Ti2Au2Al (#139) | a learned potential, on a structure that the potential relaxed and DFT didn't | equilibrium volume V0 from ML force field relaxation only (no DFT relaxation) 16.38 Å3/atom | energy of formation ΔEf from a machine-learned interatomic potential at the geometry optimized with that potential rather than DFT -0.354 eV/atom | ML-potential decomposition energy (negative if stable, structure relaxed by the potential and not by DFT) 139 meV per atom
RbAgF4 (I4/mcm) | DFT-HSE06 | calculated minimum direct energy gap 4.05 eV | calculated Eg (with SOC) 3.92 eV
LiZr2N3 (#12) | DFT-r2SCAN | static dielectric constant for point-charge screening 116.7
NaSr2La5Zn16Al8 (P4/mmm) | r²SCAN+rVV10 | surface energy weighted by Wulff facet area fractions 0.67 J/m² | percentage area of the main crystallographic form in the equilibrium habit 61 % | Wulff shape flatness 3.37 | elongation of the Wulff shape 1 | sphericity of the equilibrium crystal shape 0.73 | ΔEf (5 nm particle) -0.249 eV/atom
Ag2SiTe2Se (#36) | r²SCAN+rVV10 | net spin moment 0.00 μB per atom
ZrTaN (#156) | DFT-r2SCAN | net spin moment 0.00 μB per atom
Cs2Sn2O3 (#166) | the study of doping limits (r²SCAN, against HSE06's band edges) | p-type doping limit above the VBM -0.75 eV | n-type Fermi-level pinning position below the conduction band edge -0.09 eV
Li3Co4Al5 (#123) | DFT-r2SCAN (remark: the magnetic order is undecided) | net spin moment 0.00 μB per atom
ThCr2Si2-type SrCo2Si2 (#139), (103) slab, spin-unpolarized | DFT-r2SCAN | γ_surf 1.36 J/m²
NaCu3Mn4O12 (Im-3) | DFT-r2SCAN | maximum local magnetic moment 2.39 Bohr magnetons | saturation magnetization 0.64 T | abs(P(EF)) 100 % | energetic preference for ferromagnetism over the lowest-lying alternative ordering 12 meV per magnetic atom
TmAl2Ge2 (P-3m1) | DFT-r2SCAN | mass density 6.07 g cm⁻³ | signed distance to the hull of all other phases (positive above) -6 meV per atom | electronic DOS g(EF) 0.26 per eV per atom
ZnAl3 (#221), (210) slab | DFT-r2SCAN | γ_surf 1.01 J/m²
X2-Y2SiO5 (C2/c) | DFT-HSE06 | calculated minimum direct energy gap 6.51 eV | calculated Eg (with SOC) 6.51 eV; vs measured: optical gap = 6.69 eV (8 K)
MnFeB (#69) | revTPSS | net spin moment 0.99 μB per atom
Rb4CaF6 (#167) | r²SCAN+rVV10 | mass density 3.80 g cm⁻³ | signed distance to the hull of all other phases (positive above) 18 meV per atom | E_coh per atom 4.27 eV/atom
Mg2V5B12 (#166) | DFT-PBEsol | mass density 4.40 g cm⁻³ | signed distance to the hull of all other phases (positive above) 22 meV per atom | electronic DOS g(EF) 0.37 per eV per atom
LiMgAlSi3As6 (#4) | the study of doping limits (r²SCAN, against HSE06's band edges) | p-type doping limit above the VBM 0.68 eV | n-type Fermi-level pinning position below the conduction band edge 0.78 eV | lower of the n-type and p-type doping limits 0.68 eV
monoclinic CuMnO2 | DFT-r2SCAN | maximum local magnetic moment 3.26 Bohr magnetons | saturation magnetization 0.00 T | energetic preference for ferromagnetism over the lowest-lying alternative ordering -49 meV per magnetic atom; vs measured: ordered moment = 3.03 μB (for Mn, 4 K, neutron powder diffraction)
Ta6PdSn (#51), (001) slab | DFT-r2SCAN | γ_surf 0.72 J/m²
W4Al (#166) | DFT-r2SCAN | net spin moment 0.00 μB per atom
EuNi2As2 (P4/nmm) | DFT-r2SCAN | formation energy -0.79 eV/atom
MgAl2SiO6 (#63), (110) slab | DFT-r2SCAN | ionization potential (IP) 6.95 eV
Cd4S3Br2 (I-4m2), (001) surface | r²SCAN+rVV10 | ionization potential (IP) 7.15 eV
MgNiAs (#216) | r²SCAN+rVV10 | net spin moment 0.00 μB per atom
Y12ScMg45 (#166) | DFT-r2SCAN | formation energy -0.07 eV/atom
Ba2YO3 (#129) | r²SCAN+rVV10 | average volume per atom 22.6 Å3/atom
Ti6O (P-31c), (11-24) surface | DFT-r2SCAN | work function φ 3.49 eV
Os2SiS3 (#2) | r²SCAN+rVV10 | modulus of rigidity (G) 119 GPa | E 291 GPa
SrZn15S16 (#7) | r²SCANh | formation energy -1.09 eV/atom
Be4Se3S (P63mc) | DFT-HSE06 | net spin moment 0.00 μB per atom
Mo26Sb (#229) | DFT-r2SCAN | net spin moment 0.00 μB per atom
MnSc2Se2S2 (Cm), (010) surface | DFT-r2SCAN | adsorption energy of the undissociated H2 molecule with the r²SCAN meta-GGA -0.19 eV